Calculated properties

Calculations on AlGa₂PAs₂ in #44 ((001) biaxial strain, ε = +0.5%) with GFN1-xTB (tight binding) yield a mean atomic volume of 22.9 Å³/atom. With PBE+D3(BJ), we obtain for SnMoS4 in P-6m2 a mean atomic volume of 19.4 Å³/atom. With PBEsol+SOC, we obtain for bismuth niobium oxide (BiNbO₄) in #65 (at p = 12 GPa) a mean atomic volume of 13.2 Å³/atom. When BiNbO4 (P-1) at ambient pressure is measured, the volume is 13.55 Å³/atom (diffraction). Calculations on ordered Zr₀.₅Ti₀.₅TaSi in #38 (at p = 3 GPa) with DFT (LDA) yield a mean atomic volume of 15.9 Å³/atom. Calculations on the Li-La-In compound LiLaIn₆ in #123 (+3% [110] uniaxial strain) with DFT (r2SCAN) (remark: doubtful: the k-mesh, or the interpolation on it, may be too coarse) yield a mean atomic volume of 25.3 Å³/atom. With SevenNet-0 (machine-learned potential), we obtain for RbNaH2O2 in Pm a mean atomic volume of 17.2 Å³/atom. With AM05, we obtain for layered CoLiO₂ in #166 ((112̄0) biaxial strain, ε = -1.5%) a mean atomic volume of 7.8 Å³/atom. As measured, unstrained CoLiO2 (R-3m) has a volume of 8.04 Å³/atom (298 K, diffraction). With PBE+D3(BJ), we obtain for MgSiN₂ in #160 a mean atomic volume of 10.8 Å³/atom. With MACE-MPA-0 (machine-learned potential), we obtain for Cd2Hg2S3Se in P3m1 a mean atomic volume of 27.7 Å³/atom. With PBE+U, we obtain for the Gd-Co-Ga compound Gd₃Co₃Ga in #63 a mean atomic volume of 19.5 Å³/atom. Calculations on CuAu-ordered Al₀.₅In₀.₅As ((001) biaxial strain, ε = +1.2%) with MACE-MPA-0 (machine-learned potential) yield a mean atomic volume of 26.5 Å³/atom. Calculations on zirconium titanium nitride (Zr₆TiN₇) in #166 ((0001) biaxial strain, ε = +0.5%) with DFT (LDA) yield a mean atomic volume of 11.3 Å³/atom. With rev-vdW-DF2, we obtain for B2Te3 in R-3c a mean atomic volume of 26.9 Å³/atom. Calculations on AuAg2In3 in Amm2 (-2% uniaxial strain along [100]) with SevenNet-0 (machine-learned potential) (remark: doubtful: it relaxed to a cell whose proportions differ from the given one's by over 8%) yield a mean atomic volume of 21.5 Å³/atom. With DFT (PBE), we obtain for Fe₃DyBC₂ in #186 a mean atomic volume of 11.3 Å³/atom. Calculations on ordered Zr₀.₅Ti₀.₅Si₂ in #22 ((010) biaxial strain, ε = +1.6%) with PET-OMat-S (machine-learned potential) yield a mean atomic volume of 15.9 Å³/atom.